Calculated properties

Within HSE06, TcBeZn6Hg10O18 [No. 1] is found to have a calculated VBM–CBM gap of 1.90 eV.
Within r²SCAN, ZnCaOS [No. 186] is found to have a calculated VBM–CBM gap of 3.39 eV. When it is measured, the band gap is 3.7 eV (hexagonal).
ScCuSrBaO3Se [No. 129] was studied in HSE06+D3, where its calculated VBM–CBM gap equals 2.95 eV.
La2HgPdO6 (lanthanum mercury palladium oxide) [No. 14] was studied in r²SCAN, where its calculated VBM–CBM gap equals 1.32 eV.
Within r²SCAN, the Hf-Ga-Sn compound HfGaSn [No. 129] is found to have a calculated VBM–CBM gap of 0.00 eV.
PbGeO4 [No. 60] was studied in HSE06, where its calculated VBM–CBM gap equals 1.25 eV.
Within HSE06, MgNi8Zn11Ge4 (magnesium nickel zinc germanide) [No. 1] is found to have a calculated VBM–CBM gap of 0.00 eV.
Li3Ga5N6 (lithium gallium nitride) [No. 8] was studied in HSE06, where its calculated VBM–CBM gap equals 2.81 eV.
Within HSE06, Ti2GeTe2 [No. 165] is found to have a calculated VBM–CBM gap of 0.00 eV.
Within HSE06, InAl3Sb4 (indium aluminum antimonide) [No. 26] is found to have a calculated VBM–CBM gap of 1.32 eV.
Sc3MoO6 (scandium molybdenum oxide) [No. 148] was studied in r2SCAN+U, where its calculated VBM–CBM gap equals 3.04 eV.
Within HSE06, GaMn4Se4S4 [No. 216] is found to have a calculated VBM–CBM gap of 0.00 eV.
Within B3LYP, CuBS2 [No. 122] is found to have a calculated VBM–CBM gap of 3.40 eV. Measurements on it find an optical gap of 3.61 eV (at an unstated temperature, by diffuse reflectance, on a powder).
Within HSE06, In4AlAs5 (indium aluminum arsenide) [No. 160] is found to have a calculated VBM–CBM gap of 0.75 eV.
Within HSE06, Ga2Lu2SrOS6 [No. 149] is found to have a calculated VBM–CBM gap of 3.00 eV.
Within HSE06, BaMg3CrO4(PO4)2 [P-3] is found to have a calculated VBM–CBM gap of 4.12 eV.
Hf5Sn2N4 (hafnium tin nitride) [No. 187] was studied in r²SCAN, where its calculated VBM–CBM gap equals 0.00 eV.
Within HSE06, Na2MgSnS4 [P2/m] is found to have a calculated VBM–CBM gap of 1.63 eV.
Within PBE0, Sr3Li4Si2N6 [No. 12] is found to have a calculated VBM–CBM gap of 3.85 eV.
Within HSE06, CaSn3Te4 (calcium tin telluride) [No. 214] is found to have a calculated VBM–CBM gap of 1.01 eV.
Within r²SCAN, the Y-Cu compound YCu [No. 63] is found to have a calculated VBM–CBM gap of 0.00 eV. Experimentally, YCu (B2 (CsCl type), Pm-3m) has a band gap of 0 eV (a metal, no gap).
Within HSE06, Na7Bi2Nb5O21 (sodium bismuth niobium oxide) [No. 146] is found to have a calculated VBM–CBM gap of 3.14 eV.
Within revTPSS, Sc4Ir7As6 [Im-3m] is found to have a calculated VBM–CBM gap of 0.00 eV.
Within HSE06, Zn15SnTe16 [I-43m] is found to have a calculated VBM–CBM gap of 1.25 eV.